{"compound": "L10 FeNi", "space_group": "P4/mmm", "method": "DFT (LDA)", "magnetization M [Bohr magnetons per atom]": 1.5, "lab value": "FeNi (alloy, Fm-3m): saturation moment per atom 1.64 μB (magnetic induction)"}
{"compound": "Li3Mn2La", "space_group": "P6/mmm, hexagonal", "method": "DFT-PBE", "magnetization M [Bohr magnetons per atom]": 0.0}
{"compound": "WMo2VS8", "space_group": "P3m1", "method": "DFT-r2SCAN", "magnetization M [Bohr magnetons per atom]": 0.1}
{"compound": "HfFe2SrO6", "space_group": "R32, rhombohedral", "method": "DFT (LDA)", "magnetization M [Bohr magnetons per atom]": 0.6}
{"compound": "Cu5MgO6", "space_group": "P3m1, trigonal", "method": "DFT-PBE", "magnetization M [Bohr magnetons per atom]": 0.1}
{"compound": "MnHgSSe", "space_group": "R3m, rhombohedral", "method": "DFT-r2SCAN", "magnetization M [Bohr magnetons per atom]": 0.0}
{"compound": "Mn2SSe", "space_group": "C2/m", "system": "+1.6% uniaxial strain along [001], other dimensions held", "method": "DFT-PBEsol", "magnetization M [Bohr magnetons per atom]": 0.0}
{"compound": "NiCo3", "space_group": "P2/m, monoclinic", "method": "DFT-r2SCAN", "magnetization M [Bohr magnetons per atom]": 1.5}
{"compound": "VMoS4", "space_group": "P-6m2, hexagonal", "method": "PBE+D3(BJ)", "magnetization M [Bohr magnetons per atom]": 0.1}
{"compound": "NiPt2Rh", "space_group": "P3m1, trigonal", "method": "DFT-PBEsol", "magnetization M [Bohr magnetons per atom]": 0.5}
{"compound": "MoNi", "space_group": "Pm-3m, cubic", "system": "on the lattice of NiFe", "method": "DFT-PBE", "magnetization M [Bohr magnetons per atom]": 0.0}
{"compound": "Li3V2SbO6", "space_group": "C2/m", "method": "DFT-r2SCAN", "magnetization M [Bohr magnetons per atom]": 0.0}
{"compound": "Mn2PtNi5", "space_group": "Cmmm", "system": "+2% uniaxial strain along [100], other dimensions held", "method": "DFT-PBEsol", "magnetization M [Bohr magnetons per atom]": 1.2}
{"compound": "AlFe2Mn", "space_group": "I4/mmm, tetragonal", "method": "DFT (LDA)", "magnetization M [Bohr magnetons per atom]": 0.0, "lab value": "AlFe2Mn (Fm-3m): saturation moment per atom 0.3425 μB (2 K, spontaneous magnetization)"}
{"compound": "Ni3Co3FeMn", "space_group": "P-4m2, tetragonal", "system": "+3.6% biaxial strain in the (001) plane", "method": "SCAN", "magnetization M [Bohr magnetons per atom]": 1.7}
{"compound": "NiCo2Mn3", "space_group": "P-3m1, trigonal", "method": "DFT-PBE", "magnetization M [Bohr magnetons per atom]": 2.2}
{"compound": "Ni3Pt2Fe5", "space_group": "P2/m, monoclinic", "method": "DFT-PBE", "magnetization M [Bohr magnetons per atom]": 1.6}
{"compound": "TlCo3N", "space_group": "Pm-3m, cubic", "system": "spins alternating (111) planes", "method": "DFT-PBEsol", "magnetization M [Bohr magnetons per atom]": 0.0}
{"compound": "SbMnO3", "space_group": "I4mm", "method": "rev-vdW-DF2", "magnetization M [Bohr magnetons per atom]": 0.0}
{"compound": "ordered NbW0.5Mo0.5O4", "space_group": "C2/m, monoclinic", "system": "+2.4% biaxial strain in the (100) plane, other dimensions held", "method": "RPBE", "magnetization M [Bohr magnetons per atom]": 0.1}
{"compound": "BiCr2Br2I", "space_group": "Pmm2, orthorhombic", "method": "DFT-HSE06", "remark": "doubtful: the k-mesh, or the interpolation on it, may be too coarse", "magnetization M [Bohr magnetons per atom]": 1.1}
{"compound": "ordered Mn3Sn0.5Ge0.5", "space_group": "P4/mmm, tetragonal", "method": "DFT (LDA)", "remark": "not the ground state", "magnetization M [Bohr magnetons per atom]": 1.4}
{"compound": "Pt6NiSi", "space_group": "P4/mmm, tetragonal", "method": "WC", "magnetization M [Bohr magnetons per atom]": 0.0}
{"compound": "Co3Fe", "space_group": "Cmmm, orthorhombic", "method": "WC", "magnetization M [Bohr magnetons per atom]": 1.8}